DFT results

We ran phonons alone in r²SCAN, at 300 K on TlCu4S3 in P4/mmm and found that its mean free path of electrons at 300 K in r2SCAN is 3.1 nm.
We ran r2SCAN on HoTaB4 in P6/mmm and found that its density is 10.54 g/cm³, its energy above competing phases is -78 meV/atom and its states at Fermi level is 0.13 per eV per atom.
We ran r2SCAN on cubic FeN in F4̄3m and found that its density-of-states mass of the electrons is 0.94 mₑ, its electron mass in the lightest direction is 0.97 mₑ, its electron mass in the heaviest direction is 0.97 mₑ, its electrons' distance to the next band at their edge is 0.92 eV, its density-of-states mass of the holes is 1.68 mₑ and its hole mass in the lightest direction is 0.68 mₑ.
When trigonal ScTiMo₂C₄ in P3̄m1 is calculated with r²SCAN with the coupling to phonons, the Sommerfeld coefficient γ in r2SCAN is 27.15 mJ/(mol K²).
When trigonal TiBe₂B₂ in P3̄m1 is calculated with r2SCAN, the phonon-limited resistivity at 300 K along the best direction in r2SCAN is 9.94 μΩ cm, the ratio of the highest to the lowest resistivity by direction in r2SCAN is 1.11, the phonon-limited resistivity at 77 K by Ziman's formula in r2SCAN is 0.39 μΩ cm, the rise of the phonon-limited resistivity with temperature at 300 K in r2SCAN is 0.52 % per K, the Drude lifetime of the electrons at 300 K in r2SCAN is 9.7 fs and the plasma energy in r2SCAN is 7.02 eV.
We ran r2SCAN on rhombohedral LiSbO₃ in R3c and found that its largest coupling of a longitudinal thickness vibration is 0.5 %, its largest longitudinal piezoelectric strain coefficient is 1.4 pC/N, its largest longitudinal piezoelectric stress coefficient is 0.45 C/m², its largest transverse coefficient e31,f of a clamped film is 0.62 C/m², its largest longitudinal piezoelectric voltage coefficient is 12.8 mV m/N and its largest harvesting figure e31,f²/ε is 2.6 GPa.
When hexagonal InNbS₂ in P6̄m2 is calculated with PBEsol, the computed band gap is 0.00 eV.
When RbIn2Ga2P2 in Immm is calculated with r2SCAN, the formation energy is -0.27 eV per atom.
We ran r²SCAN+rVV10 on hexagonal Sr₂ZnSb₂ in P6̄m2 and found that its density is 5.02 g/cm³, its energy above competing phases is 156 meV/atom, its cohesive energy is 3.09 eV/atom and its states at Fermi level is 0.27 per eV per atom.
Measurements on CaGeO3 (P-1) find a formation enthalpy of -1280 kJ/mol (298 K, thermochemical tables). When CaGeO3 perovskite in Pnma is calculated with r2SCAN, the formation energy is -2.47 eV per atom.
We ran PBEsol on rock-salt LaP and found that its computed band gap is 0.00 eV.
We ran r2SCAN on orthorhombic Pb₂DyTaO₆ in Imm2 (remark: 4f levels left out) and found that its computed band gap is 0.71 eV.